{"compound": "C49 TiSi2", "system": "(001) face, 7.2 Å thick film", "method": "GGA-PBEsol", "work function Φ [eV]": 4.49, "measured": "TiSi2 (Fddd): work function 4.53 eV (photoemission in ultrahigh vacuum)"}
{"compound": "HfSn2Te3Se3", "system": "two-dimensional (2D) nanosheet", "method": "r²SCAN", "remark": "doubtful", "work function Φ [eV]": 5.50}
{"compound": "PdSn4", "system": "film with its surfaces parallel to the (110) planes, thickness ≈ 8 Å, Pb substituted for the outermost Sn", "method": "BLYP", "work function Φ [eV]": 3.62}
{"compound": "TiSnTaS6", "space_group": "R3", "system": "sheet, 1 layer", "method": "r2SCAN+D3(BJ)", "remark": "doubtful", "work function Φ [eV]": 5.68}
{"compound": "TaMoS4", "system": "two-dimensional (2D) nanosheet", "method": "optB88-vdW", "work function Φ [eV]": 6.14}
{"compound": "ordered Ge0.5SiSn0.5C", "space_group": "Imm2, #44", "system": "(100) face, 7.8 Å thick film", "method": "r²SCAN", "work function Φ [eV]": 4.81}
{"compound": "orthorhombic FeB4", "system": "(010) face, 7.9 Å thick film", "method": "LDA", "remark": "doubtful", "work function Φ [eV]": 6.06}
{"compound": "Pd", "system": "(111) face, 11.4 Å thick film", "method": "GGA-PBEsol", "work function Φ [eV]": 5.36, "measured": "work function 5.55 eV ((111) face)"}